GGA-PBE gives BaPbZr$_2$O$_6$ in Amm2, orthorhombic (external pressure of 9 GPa) an average electron effective mass of 0.60 m0.
PET-OMat-S (machine-learned potential) predicts that PbZrO$_3$ (lead zirconium oxide) in Cmcm, orthorhombic (+0.8% axial strain in the [100] direction) has an atomic volume of 15 Å³ per atom. Experiment gives unstrained PbZrO3 (Pbam) a volume of 14.27 Å³/atom (100 K, diffraction).
r²SCAN gives WVSn$_2$S$_8$ in C2/m, monoclinic an atomic volume of 22 Å³ per atom.
r²SCAN gives KLuS$_2$ (potassium lutetium sulfide) in R$\bar{3}$m, rhombohedral (under biaxial strain of +3% in the (10$\bar{1}$0) plane) an energy relative to the unstrained structure of 13.53 meV per atom and a mean in-plane stress σ$_∥$ (positive = tensile) of 2.792 GPa.
B3LYP predicts that ZrTiO$_4$ (zirconium titanate) in P2$_1$/m, monoclinic has a theoretical E$_{gap}$ of 4.6 eV. Experiment gives ZrTiO4 (alloy, Pbcn) a band gap of 3.65 eV (diffuse reflectance at room temperature).
GGA-PBE predicts that CuFeSe$_2$ (copper iron selenide) in P3m1, trigonal (+1.5% equibiaxial strain in (0001), other strain components zero) has a ⟨d$_{NN}$⟩ of 2.399 angstrom, a shortest Se–X distance (X in the first shell) of 2.356 angstrom and a d$_{max}$ from Se to its first coordination shell of 2.462 angstrom.
GGA-PBE gives Pb4SSeTe2 in P2/m (+3.6% shear strain between [100] and [010]) an energy relative to the unstrained structure of 3.396 meV per atom and a shearing stress (τ) of 0.949 GPa.
GGA-PBEsol gives TaTi2PdSi4 in Pmmm (at 20 GPa) a d$_{max}$ from Si to its first coordination shell of 2.736 angstrom and a ΔV/V$_0$ of -9.974 %.